Computed values

## cubic La$_2$O$_3$ [Ia$\bar{3}$, cubic]
HSE06+D3 results
lattice constant a: 11.249 Å
observed: a = 11.38 Å (bixbyite type)

## LuAg$_2$ [I4/mmm, tetragonal]
r2SCAN results
lattice constant a: 3.634 Å
lattice constant c: 9.112 Å
observed: a = 3.628, c = 9.113 Å (MoSi2 type)

## D03 Fe$_3$Ga
LDA results
lattice constant a: 5.594 Å
observed: a = 5.812 Å

## Th2Se5 [Pbcn]
OFR2 results
lattice constant a: 7.911 Å
cell length b: 10.658 Å
lattice constant c: 7.913 Å
observed: a = 7.922, b = 10.716, c = 7.938 Å (diffraction, on the paper's own axes)